DFT results

GGA-PBE run on RhNiAl2 (space group P4/mmm), (110) slab, film 4.2 angstroms in thickness finished: work function = 4.77 eV
MACE-MPA-0 (machine-learned potential) run on L10 FePd (space group P4/mmm) finished: volume = 14.0 Å³/atom
TPSS run on HgGeNAs (space group P3m1), (11-20) slab, film 5.8 angstroms in thickness finished: electron affinity = 4.67 eV
SevenNet-0 (machine-learned potential) run on HfTa3WC5 (space group Cm), neutral carbon vacancy defect (Vac_C) (site 4 of 5), 30-atom simulation cell, with respect to the elemental phases finished: formation energy = -0.32 eV
GGA-PBE run on ordered Sn0.25Ge0.5Si0.25O2 (space group Pm) finished: computed band gap = 1.70 eV
DFT-LDA run on ordered In0.2Ga0.4Al0.4Sb0.8As0.2 (space group Cm) finished: formation energy = -0.18 eV/atom
WC run on MgZr3Si4 (space group Imm2) finished: volume = 17.6 Å³/atom
GGA-PBE run on AuCdSb (space group F-43m), (110) surface, 7.1 Å film finished: work function = 4.48 eV
DFT-LDA run on 3R-gallium selenide, nanosheet, 2 monolayers finished: computed smallest direct gap = 1.618 eV; vs measured: GaSe (R3m): band gap 2.3 eV (film, doped, 3 layers, 77 K, Scanning tunnelling spectroscopy)
r²SCAN run on ordered Mg0.5Zn0.5O (space group P-4m2), neutral oxygen vacancy defect (Vac_O), 32-atom simulation cell, with respect to the elemental phases finished: formation energy = 5.18 eV
GGA-PBEsol run on Hg2ZnTe3 (space group Imm2), (010) slab, film 13.3 angstroms in thickness finished: electron affinity = 4.09 eV
PBEsol+D3(BJ) run on ordered Ga0.5Al0.5N (space group P3m1), neutral nitrogen vacancy defect (Vac_N) (next to 1 Al and 3 Ga), 32 atoms per supercell finished: computed widest gap near the Fermi level = 1.800 eV, computed gap between filled and empty levels = 0.000 eV
PET-OMAD-S (machine-learned potential) run on gallium phosphide (GaP), (110) slab, film 21.1 angstroms in thickness finished: surface energy = 0.88 J/m2; vs measured: surface energy 1.9 J/m² (zinc-blende, (110) face)
GGA-PBEsol run on ordered Ge0.75Sn0.25 (space group C2/m) finished: density of states within about 0.2 eV of the Fermi level = 0.099 states/eV per atom
MACE-MPA-0 (machine-learned potential) run on wurtzite SnC (space group P63mc), neutral Sn interstitial, 36-atom cell, C-rich finished: formation energy = 3.69 eV
PET-OMat-S (machine-learned potential) run on Ta4VC5 (space group Immm) (remark: without LO-TO splitting) finished: highest zone-center phonon frequency = 675 cm-1
GGA-PBEsol run on Sn4SeSO6 (space group R3m) finished: mean electron effective mass = 0.27 m_e
PET-OMat-S (machine-learned potential) run on ordered TiMo0.5W0.5H (space group Cm), neutral antisite tungsten on the molybdenum sublattice (W_Mo), 24-atom simulation cell, with respect to the elemental phases finished: formation energy = 0.13 eV
GGA-PBE run on Zr3Ta2C5 (space group R-3m), (100) surface, 5.6 Å film finished: work function = 4.67 eV
r2SCAN+D3(BJ)-ATM run on HfGeSi4N8 (space group Pm) finished: computed band gap = 3.36 eV
r²SCAN run on ilmenite-type lithium metaarsenate (space group R-3), nitrogen at the oxygen position (N_O), substituted fraction x = 1/24 finished: net spin moment of the cell = 1 μB, largest spin moment on one atom = 0.614 μB
MACE-MPA-0 (machine-learned potential) run on Ca3AsCl3 (space group Pm-3m), selenium at the chlorine position (Se_Cl), substituted fraction x = 1/12 finished: substitution energy = 1.23 eV
HSE03 run on alpha-quartz silica, (0001) slab, film 5.5 angstroms in thickness finished: ionization energy = 9.37 eV; vs measured: SiO2 (amorphous): ionisation energy 9.4 eV
GGA-PBE run on ZrTiC2 (space group Pmmn), (010) surface, 6.8 Å film finished: work function = 4.05 eV